DFT results

tin sesquioxide (Sn2O3), phosphorus at the tin position (PSn) (6-fold site) in a sheet, site fraction 1/12 by WC → theoretical largest spacing between adjacent energy levels near the Fermi level 1.462 eV, theoretical energy separation between the highest filled and lowest empty states 0.000 eV
Ca5As4P4 in No. 12, (010) surface plane, 12.1 Å thick layer by PET-OMAD-S (machine-learned potential) → surface formation energy 0.57 J/m²
CaBiO2Cl in No. 11, (001) surface plane, 14.9 Å thick layer by PBEsol → E_vac − E_VBM 4.80 eV
In5Al3P3As5 in Pm, Sb substituting for As (site 5 of 5), 1 in 10 by HSE06 → theoretical largest spacing between adjacent energy levels near the Fermi level 1.394 eV, theoretical energy separation between the highest filled and lowest empty states 1.394 eV
Y-Ni compound Y2Ni3 in No. 64 by vdW-DF-cx → DOS within ~0.2 eV of E_F 0.736 states/eV per atom
yttrium nickel phosphide (YNiP2) in No. 119, (100) surface plane, 5.7 Å thick layer by HSE06 → DOS within ~0.2 eV of E_F 0.393 states/eV per atom
strontium iridium germanide (Sr2IrGe) in No. 38, (010) surface plane, 11.8 Å thick layer by r²SCAN → theoretical bandgap 0.00 eV
manganese iron boride (MnFeB2) in No. 38 by PBEsol → total magnetic moment per atom 0.75 μB per atom; vs observed: MnFeB2 (alloy, Pnma): saturation moment per atom = 0.6816 μB (magnetometry)
vanadium rhodium arsenide (VRhAs), (100)-oriented slab, thickness ≈ 12 Å, Bi substituted for the outermost As by optB88-vdW (remark: doubtful) → DOS within ~0.2 eV of E_F 0.688 states/eV per atom, spin polarisation near the Fermi level 4.02 %, max. atomic spin moment m_s 1.219 μ_B
cadmium fluoride (CdF2) in No. 136, gallium at the cadmium position (GaCd), site fraction 1/8 by HSE06 (remark: doubtful: it includes the strain energy of another functional's geometry) → energy of substitution 0.26 eV
In3Al3PSb5 in No. 156, neutral indium on the antimony site (InSb) (site 2 of 5), 36-atom supercell, elemental reference states by r²SCAN (remark: doubtful) → defect formation energy 2.05 eV
Cr4InGeC2 in No. 187 by r²SCAN → DOS within ~0.4 eV of E_F 0.904 states/eV per atom
Pd4Au2Cu5 in C2/m by r²SCAN → unit-cell edge length a 13.50 Å, b-axis lattice constant 3.872 Å, c lattice constant 6.161 Å, D_calc 12.33 g/cm3, nearest-neighbor distance averaged over all atoms 2.639 Å, conventional unit-cell parameter β 108.0 °
MgTiAuAg in F-43m, (110) surface, 9.1 Å film by r²SCAN+rVV10 → E_vac − E_F 4.22 eV
Eu2O2S in P-3m1, (10-11) surface, 8.9 Å film by r²SCAN → DOS within ~0.2 eV of E_F 0.641 states/eV per atom, spin polarisation near the Fermi level 99.97 %, max. atomic spin moment m_s 6.169 μ_B
Ca-Mg-Zn-Al compound Ca2MgZn4Al3 in No. 21, silicon at the aluminum position (SiAl) (5-fold site), site fraction 1/9 by LDA (remark: doubtful: it includes the strain energy of another functional's geometry) → energy of substitution -0.33 eV